| Crystal | Space group | Case | Functional | Remark | Result | experiment |
|---|---|---|---|---|---|---|
| AuGaO2 | P63/mmc | - | PBEsol+D3(BJ) | - | electronic density of states near the Fermi level (within about 0.2 eV) 0.095 states/eV per atom | - |
| WAlO4 | Cmmm | -0.75% [010] uniaxial strain | r2SCAN-L | - | electronic density of states near the Fermi level (within about 0.2 eV) 0.171 states/eV per atom | - |
| BaYCu2Ga2 | P-3m1 | +2.4% uniaxial strain along [1-100] | DFT (PBEsol) | - | electronic density of states near the Fermi level (within about 0.2 eV) 0.684 states/eV per atom; strain energy 2.372 meV atom⁻¹; uniaxial stress (+ tensile, − compressive) 1.646 GPa | - |
| distorted-rutile NbO2 | I41/a | strained +3.6% in shear between [001] and [110] | MN12-SX | - | calculated minimum direct band gap 1.776 eV | - |
| Cs2AgAuCl6 | I4/mmm | +2.4% uniaxial strain along [001] | PET-OMat-S (machine-learned potential) | - | average volume per atom 32.8 A^3/atom | unstrained Cs2AgAuCl6 (I4/mmm): volume 29.98 Å³/atom (diffraction) |
| CoB2SnO6 | R-3 | - | PET-OMat-S (machine-learned potential) | - | elastic modulus C44 53.36 GPa; isotropic Poisson ratio (VRH) 0.281; longitudinal sound speed in the polycrystalline material 6.968 km/s; v_t (polycrystal) 3.845 km/s; Θ_D (elastic) 592.8 K | - |
| Ca5Pt2Sn | I4/mcm | on the lattice of Sr5Pt2Sn | DFT (r2SCAN) | - | calculated band gap 0.00 eV | - |
| Sn2Ge9Si5 | R3m | - | DFT (PBEsol) | - | electronic density of states near the Fermi level (within about 0.4 eV) 0.097 states/eV per atom | - |
| AuCu5 | Pmmn | +1.5% [001] uniaxial strain | DFT (PBEsol) | - | calculated band gap 0.00 eV | - |
| MgCu2SiS4 | I-42m | - | N12 | - | elastic modulus C13 65.50 GPa; elastic modulus C33 100.6 GPa; elastic modulus C44 44.23 GPa; isotropic Poisson ratio (VRH) 0.323; longitudinal sound speed in the polycrystalline material 5.939 km/s; v_t (polycrystal) 3.037 km/s | - |
| C5H6N2O5 | P-1 | - | HSE06+D3(BJ) | - | calculated band gap 3.80 eV | - |
| Ca2Ni2O5 | P4/mmm | - | DFT (PBEsol) | - | average volume per atom 11.0 A^3/atom | - |
| LuSb2O4Cl | P4/mmm | - | r2SCAN+SOC | - | hole effective mass (harmonic mean over directions) 0.744 m0 | - |
| VSn2TaO8 | Immm | - | DFT (r2SCAN) | - | average volume per atom 11.6 A^3/atom | - |
| MnCuCoAl | F-43m | - | DFT (r2SCAN) | - | magnetic moment per atom 1.30 μB per atom | - |
| Ba2CaRuSe6 | I4/m | -1.2% biaxial strain in the (001) plane | SOGGA | - | magnetic moment per atom 0.00 μB per atom | - |
| V2Mn3CoGe2 | R3m | - | DFT (r2SCAN) | doubtful: the average over energy may be far from the value at the Fermi level itself, and can even change the other way | electronic density of states near the Fermi level (within about 0.2 eV) 0.098 states/eV per atom | - |
| TiV2Mn | Fm-3m | constrained to the TiV2Mo lattice | MACE-MPA-0 (machine-learned potential) | - | elastic modulus C11 145.1 GPa; elastic modulus C12 30.34 GPa; elastic modulus C44 -21.62 GPa | - |
| Mg4MnCd3S4Te4 | Cm | under uniaxial strain of +4.5% in the [010] direction, other dimensions fixed | TASK | - | magnetic moment per atom 0.31 μB per atom | - |
| C5N4 | R3c | - | r2SCAN+D3(BJ) | - | compression modulus 10 GPa | bulk modulus 4.4 GPa (equation of state under compression) |
| Mg2Pt4AlGa3 | Pmm2 | - | PET-OMAD-S (machine-learned potential) | - | average volume per atom 16.6 A^3/atom | - |
| Ta5Mo2 | C2/m | - | DFT (r2SCAN) | - | Θ_D (elastic) 298.6 K | - |
| Cu2AgIn4 | R-3m | - | DFT (r2SCAN) | - | elastic modulus C33 123.7 GPa; elastic modulus C44 31.75 GPa; isotropic Poisson ratio (VRH) 0.334; longitudinal sound speed in the polycrystalline material 3.657 km/s; v_t (polycrystal) 1.827 km/s; Θ_D (elastic) 222.1 K | - |
| IrNi3SiGe | P-6m2 | - | DFT-LDA | - | electronic density of states near the Fermi level (within about 0.2 eV) 0.568 states/eV per atom | - |